DFT results

- MgCN2 (space group R-3m), (11-20) biaxial strain, ε = -1%: HSE12s computed direct band gap 5.912 eV
- hexagonal MoTe2, -1% [11-20] uniaxial strain: RS-DDH computed direct band gap 1.310 eV [experiment: unstrained MoTe2 (P63/mmc): smallest direct gap = 1.03 eV (room-temperature photoluminescence)]
- V2O5 (space group P-1), -1% [100] uniaxial strain: DD-r2SCANH computed direct band gap 3.823 eV [experiment: unstrained V2O5 (Pmmn): smallest direct gap = 2.3 eV (powder, diffuse reflectance)]
- HfZrN2O (space group I4mm): optB88-vdW+U computed direct band gap 2.142 eV